Computed values

SnGeSSe3 in Pm, sheet, 1 layer by rev-vdW-DF2 (remark: doubtful) => ionization energy 5.90 eV
monoclinic InNbO4, Sn-on-Nb substitution, 1 in every 4 substituted by GGA-PBEsol => theoretical widest gap near the Fermi level 3.284 eV, theoretical gap between filled and empty levels 0.000 eV
LaAlH6 in R-3m, (11-20) surface, 6.4 Å film by r²SCAN => ionization energy 5.63 eV
Si-I, (001) facet, H-capped slab of thickness 16.3 Å by GGA-PBE => ionization energy 4.88 eV
TaWMoS6, 2D form by GGA-PBEsol => density of states within about 0.4 eV of the Fermi level 0.308 states/eV per atom
GaF3 in Pm-3m, no. 221 by AM05 => volume 13.5 Å³/atom; vs experimental value: GaF3 (R-3c): volume 11.77 Å³/atom (293 K, diffraction)
Sr2HfRuO6 in C2/m, Ag substituting for Sr, 1 in 8 by GGA-PBE => density of states within about 0.4 eV of the Fermi level 0.263 states/eV per atom, spin polarisation near the Fermi level -68.51 %, net spin moment of the cell 9 μB, largest spin moment on one atom 1.187 μB
InGa2Al2As5 in R3m, no. 160, (11-20) facet, film thickness 8.1 Å by GGA-PBEsol => mean distance to the nearest neighbour 2.463 Å, distance between the film's outermost nuclei 7.147 Å, shortest distance between two atoms 2.434 Å
vacancy-ordered double perovskite Rb2WCl6 in Fm-3m by vdW-DF-cx (remark: doubtful: the average over energy may be far from the value at the Fermi level itself, and can even change the other way) => density of states within about 0.4 eV of the Fermi level 0.774 states/eV per atom
CuZnO2 in Pmma, no. 51 by PET-MAD-S 1.6 (machine-learned potential) (remark: doubtful: it relaxed to a cell whose proportions differ from the given one's by over 8%) => volume 12.0 Å³/atom
B1 AlN, (001) facet, film thickness 6.1 Å by r²SCAN => theoretical band gap 3.71 eV; vs experimental value: bulk AlN (phase not stated): band gap 6.2 eV (298 K, second group's measurement, ±0.1 eV, optical absorption)
ordered RuGe0.25Si0.75 in R3, no. 146, Bi-on-Si substitution, 1 in every 12 substituted by GGA-PBEsol => substitution energy 3.66 eV
Ni2MnIn in Fm-3m, (110) surface, 6.4 Å film by GGA-PBE => work function 4.53 eV
CaAg in Cmcm, no. 63, (100) facet, film thickness 8.1 Å by GGA-PBEsol => surface energy 0.76 J/m2
MoSSe in P3m1, no. 156, 2D form, 1L by SCAN => theoretical smallest direct gap 1.772 eV
ordered PtGe0.5Si0.5 in P2_1/m, no. 11, (010) facet, film thickness 3.7 Å by GGA-PBE => mean distance to the nearest neighbour 2.452 Å, distance between the film's outermost nuclei 3.026 Å, shortest distance between two atoms 2.414 Å